First-principles data

A neutral missing Sr atom in rhombohedral BaSr2P2O8 (space group R-3m) (26-atom supercell) was studied in WC, where its net spin moment of the cell equals 2 μB and its largest spin moment on one atom equals 0.302 μB.
A neutral Sb-on-Ga antisite in In2GaAlSb4 (space group P-4m2) (32-atom cell, from the pure elements) was studied in PET-OMat-S (machine-learned potential), where its defect formation energy equals 1.23 eV.
Within PBE, the (010) surface of Hf2Zr3N5 (space group Immm) (9.1 Å film) (remark: doubtful: it includes the strain energy of another functional's geometry) is found to have a surface energy of 1.47 J/m².
Within HSEsol, an atomically thin sheet of monoclinic BiSb5Te9 (space group Cm) (1-layer slab) is found to have an electron affinity of 4.34 eV.
Within revPBE, tetragonal MnCoAl2 (space group P4/mmm) is found to have a net moment of 0.39 μB per atom.
the ZnO (10-10) surface (thickness t = 11.2 Å) was studied in HSE06@PBE, where its calculated smallest direct gap equals 2.566 eV. Measurements on bulk ZnO (P63mc) find a band gap of 3.4 eV.
Neutral antisite La on the Ba sublattice in monoclinic Ba2LaNbO6 (space group C2/m) (30-atom cell, chemical potentials of the pure elements) was studied in PBE, where its defect formation energy equals 0.16 eV.
Within PBE+D3(BJ), a sheet of 12R-PbI2 (space group R-3m) (3 layers) is found to have a calculated band gap of 2.36 eV. Experimentally, PbI2 (P63mc) has an optical gap of 2.58 eV (nanostructure, 3 layers, 3 nm, 4 K, exciton photoluminescence peak wavelength).
Within PBE, the orthorhombic TiPtSi2 (1 0 0) surface (space group Pmn21) (thickness t = 7.1 Å) is found to have a mean distance to the nearest neighbour of 2.427 Å, a distance between the film's outermost nuclei of 5.621 Å and a shortest distance between two atoms of 2.372 Å.
Within LDA, a slab cut parallel to the (100) plane of NiGe (around 8 angstroms thick, outermost germanium swapped out for silicon) is found to have a work function of 4.98 eV.
Within LDA, In3Ga3AsP4Sb (space group Pm) (remark: doubtful: it includes the strain energy of another functional's geometry) is found to have an energy of formation of -0.20 eV per atom.
Within PBEsol, monoclinic Si4GeC2Sn (space group Pm) is found to have a volume of 16.3 Å³ per atom.